Calculated properties

monoclinic ordered Zr0.4Ti0.6N [C2/m, no. 12], under 3 GPa pressure by r2SCAN → average volume per atom 10.5 Å³ per atom
monoclinic ordered Ge0.5Si0.5O2 [C2/m, no. 12] by HSE06@PBE → calculated electronic band gap 5.69 eV
Mn2Ni3Au3 [P-4m2] by MACE-MPA-0 (machine-learned potential) → lowest optical phonon frequency at Γ (imaginary shown as negative) 71.22 cm^-1
trigonal ordered Ga0.5Sc0.5N [P3m1, no. 156] by PBE → effective mass of electrons 0.21 mₑ
tetragonal F2 H1 In1 [P4/mmm, no. 123], biaxial ε_∥ = +3%, (001) plane by PBE → static ε_r 11.5
Sr2NiTeO6 [I4/m], +0.5% uniaxial strain along [001] by r2SCAN (remark: not the ground state) → a 5.541 angstrom, unit-cell parameter c 8.073 angstrom, density ρ 6.131 g/cm³, average nearest-neighbor distance 2.071 angstrom, minimum first-shell distance around Sr 2.592 angstrom, maximum distance from Sr to its first-shell neighbors 2.772 angstrom; vs expt.: unstrained Sr2NiTeO6 (monoclinic distorted perovskite, C2/m): density = 6.15 g/cm³ (X-ray density, X-ray diffraction)
monoclinic ordered Hf0.375Ti0.625N [P2/m, no. 10], biaxial ε_∥ = +1%, (001) plane by r2SCAN → maximum distance from Ti to its first-shell neighbors 2.228 angstrom, (001) out-of-plane strain -0.703 %
tetragonal BaPbSn2O6 (barium lead tin oxide) [P4/mmm, no. 123], uniaxial strain ε = -1.6% along [110] by r2SCAN → average volume per atom 13.8 Å³ per atom
trigonal Hg1 S2 Se1 Zn2 [P3m1, no. 156] by LDA (remark: without LO-TO splitting) → highest Γ-point phonon frequency 337 cm^-1
orthorhombic perovskite cadmium hafnate by PBEsol (remark: doubtful) → average volume per atom 12.4 Å³ per atom
orthorhombic Ni5AgF12 (nickel silver fluoride) [Cmmm, no. 65] by PBE+U → a 6.697 angstrom, b 6.726 angstrom, unit-cell parameter c 9.638 angstrom
wurtzite copper(I) bromide by PBE+D3(BJ) → K_0 51 GPa; vs expt.: CuBr (F-43m): bulk modulus = 38.7 GPa
monoclinic Cd5 S1 Se5 Zn1 [Pm, no. 6] by Stillinger-Weber (force field) → average volume per atom 26.3 Å³ per atom
orthorhombic Sc2InAlN4 (scandium indium aluminum nitride) [Cmmm, no. 65], uniaxial strain ε = -2% along [100] by PBE → maximum distance from In to its first-shell neighbors 2.355 angstrom, average lateral strain 0.438 %
tetragonal yttrium oxyselenide [I4/mmm, no. 139] by PBEsol → heat of formation -3.16 eV atom⁻¹
hexagonal As1 I1 W1 [P-6m2, no. 187] by revPBE (remark: doubtful: it includes the strain energy of another functional's geometry) → heat of formation 0.59 eV atom⁻¹
monoclinic ordered Sn0.125Ge0.125Si0.75 [Cm, no. 8], Cm-ordered, unlike-pair fraction 67% by r2SCAN0 → calculated electronic band gap 1.57 eV
trigonal ordered In0.75Ga0.25N [P3m1, no. 156] by PBEsol → energy relative to the P2/m phase -235.0 meV per atom
CdCl2-type NiCl2 [R-3m], -3% biaxial strain in the (0001) plane, other dimensions held by vdW-DF-C09 → harmonic mean of the directional hole effective masses 1.113 mₑ, largest atomic spin magnetic moment 1.406 μB, ΔE vs. the undeformed cell 15.62 meV per atom, mean biaxial stress (tension positive) -4.751 GPa; vs expt.: unstrained NiCl2 (R-3m): ordered moment = 2.11 μB (for Ni)
HfTiO4 [P-421m] by PBE (remark: doubtful) → effective mass of electrons 3.44 mₑ
In8WSSe6 [P3m1], +2.25% shear strain between [1-100] and [11-20] by r2SCAN+rVV10 → calculated electronic band gap 0.00 eV
LiAlIr4O8 [F-43m] by LDA → calculated min. direct gap 0.782 eV
BaHfP2 [R-3m], at 1.5 GPa by r2SCAN → density of states N(E) averaged over approximately E_F ± 0.2 eV 0.140 states/eV per atom
In4GaAs3Sb2 [Cm], -1.6% biaxial strain in the (010) plane by PET-OMAD-S+D3(BJ) (machine-learned potential) → average volume per atom 27.9 Å³ per atom